Simulation summary

Ag3Cu5 (P2/m, monoclinic), +1.5% equibiaxial strain in (001) by HLE17 (remark: doubtful: the k-mesh, or the interpolation on it, may be too coarse) => density of states within about 0.2 eV of the Fermi level 0.263 states/eV per atom
orthorhombic potassium aluminate, +1.6% equibiaxial strain in (001) by DFT-r2SCAN (remark: doubtful) => hole mass (harmonic mean over directions) 4.298 m_e
InB5AsSb5 (P3m1) by DFT-PBEsol => formation energy 0.35 eV per atom
PuCo3 (R-3m) by N12 => net magnetic moment 0.25 μB per atom
ordered ScAs0.5Sb0.5 (P4/mmm, tetragonal) by DFT-PBEsol => volume 22.3 Å³ per atom
RbMg2Zn2Bi3 (R-3m, rhombohedral) by DFT-r2SCAN => formation energy -0.28 eV per atom
rocksalt mercury selenide by DFT-r2SCAN => lattice constant a 5.750 Å, density 9.768 g/cm³, mean distance to the nearest neighbour 2.875 Å, shortest distance from Se to its first shell of neighbours 2.875 Å, longest distance from Se to its first shell of neighbours 2.875 Å [experimental value: HgSe (zinc blende, F-43m): density = 8.11 g/cm³]
ordered Mg0.5Cd0.5Se (P3m1, trigonal) by GLLB-SC => computed band gap 2.65 eV
Sn5STe4 (R3m), +3% biaxial strain in the (11-20) plane by MGGAC => computed band gap 0.00 eV
BaLa2O4 (Cmcm, orthorhombic), uniaxial ε_[100] = +1.5%, ε_⊥ = 0 by vdW-DF2 (remark: doubtful) => hole mass (harmonic mean over directions) 1.895 m_e
SmCoSi (P4/nmm, tetragonal) by PBEsol+DMFT => largest lasting moment of a d shell in the paramagnet 0.197 μB, largest instantaneous moment of a d shell 1.392 μB, mass enhancement of the quasiparticles 1.208
V5Se2 (I4/mmm), +3% shear strain between [100] and [001] by vdW-DF => density of states within about 0.2 eV of the Fermi level 0.916 states/eV per atom
chalcopyrite cadmium silicon arsenide, -1.5% equibiaxial strain in (100) by DFT-r2SCAN => mean electron effective mass 0.08 electron masses
Co2NiAl3 (P3m1, trigonal) by EAM (force field) => bulk modulus 74 GPa
Sr6N2BiAs (Fm-3m, cubic) by PET-OMAD-S+D3(BJ) (machine-learned potential) => longitudinal speed of sound in a polycrystal 4.644 km/s, transverse speed of sound in a polycrystal 2.962 km/s, elastic Debye temperature 329.5 K
Ti2Co4AlIr (P4/mmm, tetragonal) by MACE-MPA-0 (machine-learned potential) (remark: without LO-TO splitting) => highest zone-center phonon frequency 395 cm⁻¹
CaPd4O8 (R-3m), -1.5% biaxial strain in the (0001) plane by DFT-PBEsol (remark: doubtful: the average over energy may be far from the value at the Fermi level itself, and can even change the other way) => density of states within about 0.4 eV of the Fermi level 0.784 states/eV per atom
silver dicyanamide (Cmcm, orthorhombic), +1% [001] uniaxial strain by TASK (remark: doubtful) => hole mass (harmonic mean over directions) 1.052 m_e
RbCaSbCl6 (P312) by DFT-PBEsol => computed smallest direct gap 3.522 eV
CsKInBi (R3m, rhombohedral) by DFT (LDA) => hole mass (harmonic mean over directions) 0.643 m_e
distrontium cuprate (Immm, orthorhombic), under biaxial strain of +3% in the (100) plane, other dimensions fixed by PBEsol+DMFT => largest lasting moment of a d shell in the paramagnet 0.123 μB, largest instantaneous moment of a d shell 0.742 μB, mass enhancement of the quasiparticles 1.494
TiMnO3 (R3c, rhombohedral), -2.4% equibiaxial strain in (0001) by DFT-r2SCAN => largest spin moment on one atom 4.375 μB, mean in-plane stress, positive in tension -8.607 GPa [experimental value: unstrained TiMnO3 (R3c): ordered moment = 3.9 μB (for Mn, at 2 K, by neutron diffraction)]
Fe2Pd9Bi (I4/mmm, tetragonal), pressurized to 2.5 GPa by DFT-PBEsol (remark: not the ground state) => net magnetic moment 0.73 μB per atom
Hf4Ni3Au (Pm, monoclinic) by DFT (LDA) => density of states within about 0.2 eV of the Fermi level 0.692 states/eV per atom